{"formula": "Zr5Al2C3", "sg": "R-3m", "case": "biaxial ε∥ = -4.5%, (0001) plane", "xc": "PBEsol", "DOS within ~0.2 eV of EF [states/eV per atom]": 0.401, "total energy per atom referenced to zero strain [meV/atom]": 74.70, "mean in-plane stress σ∥ (positive = tensile) [GPa]": -16.66}
{"formula": "ordered Ga0.75Al0.25N", "sg": "Pm", "case": "under 16 GPa", "xc": "GW (G0W0 from PBE)", "theoretical Eg^dir [eV]": 4.320, "experiment": "Ga0.75Al0.25N (alloy, P63mc): band gap = 3.95 eV (film, 106 nm, 300 K, spectroscopic ellipsometry)"}
{"formula": "InAlO3", "sg": "R3c", "xc": "PBEsol", "cell parameter a [angstrom]": 5.150, "lattice constant c [angstrom]": 13.34, "ρ [g cm⁻³]": 6.172, "average nearest-neighbor distance ⟨dNN⟩ [angstrom]": 1.935, "min. In–1NN distance [angstrom]": 2.105, "d_max from In to its first coordination shell [angstrom]": 2.285}
{"formula": "In6AlPAs6", "sg": "Cm", "case": "+1% biaxial strain in the (010) plane", "xc": "PBEsol", "total energy per atom referenced to zero strain [meV/atom]": 1.827, "mean in-plane stress σ∥ (positive = tensile) [GPa]": 1.110}
{"formula": "ordered InAs0.5Sb0.5", "sg": "R-3m", "case": "biaxial ε∥ = -1%, (10-10) plane", "xc": "PBE", "lattice constant c [angstrom]": 21.32, "ρ [g cm⁻³]": 6.761, "average nearest-neighbor distance ⟨dNN⟩ [angstrom]": 2.916, "min. In–1NN distance [angstrom]": 2.861, "d_max from In to its first coordination shell [angstrom]": 3.085, "out-of-plane strain normal to (10-10) [%]": 1.120}
{"formula": "Hf2Ti2CN3", "sg": "R3m", "case": "biaxial ε∥ = +2%, (0001) plane", "xc": "AM05", "DOS within ~0.2 eV of EF [states/eV per atom]": 0.384}
{"formula": "PdAuSn8", "sg": "C222", "case": "biaxial ε∥ = -0.75%, (001) plane", "xc": "PBEsol", "DOS within ~0.2 eV of EF [states/eV per atom]": 0.373, "mean in-plane stress σ∥ (positive = tensile) [GPa]": -1.004}
{"formula": "Cs2NaNi3F12", "sg": "C2/m", "xc": "r2SCAN", "max. atomic spin moment ms [Bohr magnetons]": 0.920}
{"formula": "MoP2 (molybdenum diphosphide)", "sg": "C2/m", "case": "biaxial ε∥ = +3%, (001) plane", "xc": "PET-OMAD-S (machine-learned potential)", "atomic volume [Å3/atom]": 14.9}
{"formula": "AgInSn2", "sg": "P-6m2", "case": "uniaxially strained by -3% along [11-20], zero transverse strain", "xc": "PBEsol", "remark": "doubtful", "DOS within ~0.2 eV of EF [states/eV per atom]": 0.423, "total energy per atom referenced to zero strain [meV/atom]": 4.978}
{"formula": "Ta2Co", "sg": "I4/mcm", "xc": "PBEsol", "cell parameter a [angstrom]": 6.058, "lattice constant c [angstrom]": 4.920, "ρ [g cm⁻³]": 15.48, "average nearest-neighbor distance ⟨dNN⟩ [angstrom]": 2.543, "experiment": "a = 6.116, c = 4.969 Å (diffraction)"}
{"formula": "MnFe2Pd4Pt5", "sg": "Pmm2", "case": "on the lattice of MnFe2Pd4Ni5", "xc": "PBEsol", "DOS within ~0.4 eV of EF [states/eV per atom]": 0.928, "degree of spin polarisation around EF [%]": -18.86, "max. atomic spin moment ms [Bohr magnetons]": 3.408}
{"formula": "LaPtSi", "sg": "I41md", "xc": "PBE", "theoretical energy band gap [eV]": 0.00, "experiment": "band gap = 0 eV (tI12, a metal, no gap)"}
{"formula": "CdHgS2", "sg": "P-4m2", "xc": "r2SCAN+D3(BJ)", "bulk modulus B [GPa]": 62}
{"formula": "LaAu", "sg": "Cmcm", "xc": "WC", "DOS within ~0.2 eV of EF [states/eV per atom]": 0.727, "Fermi-surface average of vF [10⁵ m/s]": 4.416}
{"formula": "ordered In1.5Ga0.5S3", "sg": "R3", "case": "uniaxial strain ε = +0.75% along [11-20]", "xc": "PBE", "avg. transverse strain εT [%]": -0.261}